monoclinic InB2AsBi2 in Cm, No. 8 by PET-OMAD-S (machine-learned potential) (remark: without LO-TO splitting) → highest optical phonon frequency at Γ 604 1/cm
CoPt in Pm-3m by MACE-MPA-0 (machine-learned potential) (remark: without LO-TO splitting) → highest optical phonon frequency at Γ 173 1/cm
Cu2PtNi in P3m1 by SevenNet-0 (machine-learned potential) → G_VRH 53.70 GPa, VRH-averaged elastic modulus E 146.0 GPa, elastic stiffness constant C11 260.8 GPa, elastic stiffness constant C12 157.4 GPa, elastic stiffness constant C13 116.2 GPa, elastic stiffness constant C33 257.3 GPa
tetragonal SnSi2Ge3 in I-4m2, No. 119, (001) in-plane biaxial strain of +1% by DFT (PBE) (remark: doubtful: the gap is so narrow that the bands may be crossed or inverted) → computed band-gap energy 0.07 eV
rhombohedral Pb4S2SeTe in R3m, No. 160 by DFT (PBEsol) → computed Eg (direct) 0.557 eV
rhombohedral CuRu3 in R-3m, No. 166, using the CuAl3 cell parameters by DFT (PBEsol) (remark: doubtful) → avg. Fermi velocity vF 4.144 10⁵ m/s
MoSeTe in P-6m2 by PBE+D3(BJ) → mean atomic volume 21.8 Å^3/atom
tetragonal Sn3SeTe2 in I4/mmm, No. 139, using the Pb3SeTe2 cell parameters by DFT (PBEsol) → mean nearest-neighbour (NN) spacing 3.102 Å, mean Sn-site bond distance (CN = 6) 3.170 Å
cubic aluminium nitride in Fm-3m, No. 225, (001) in-plane biaxial strain of -3% by DFT (PBE) → frequency of the lowest Γ-point optical mode (negative values denote imaginary frequencies) 307.5 1/cm
CoZn in P-6m2 by DFT (PBEsol) → DOS within ~0.2 eV of EF 1.124 states/eV per atom, avg. Fermi velocity vF 2.639 10⁵ m/s, spin polarization ratio near the Fermi energy -60.88 %, largest on-site spin moment 1.347 μ_B
PdCoO2 delafossite, at a pressure of 6 GPa by DFT (PBE) → lattice parameter a 2.827 Å, c lattice constant 17.75 Å, crystallographic density Dx 8.002 g/cm³, mean nearest-neighbour (NN) spacing 1.920 Å, min. O–1NN distance 1.896 Å, longest O–neighbour distance in the first coordination sphere 1.993 Å [experiment: PdCoO2 (3R delafossite, R-3m) at ambient pressure: a = 2.83, c = 17.73 Å (300 K)]
tetragonal Al2PAs in P-4m2, No. 115 by MACE-MPA-0 (machine-learned potential) (remark: without LO-TO splitting) → highest optical phonon frequency at Γ 386 1/cm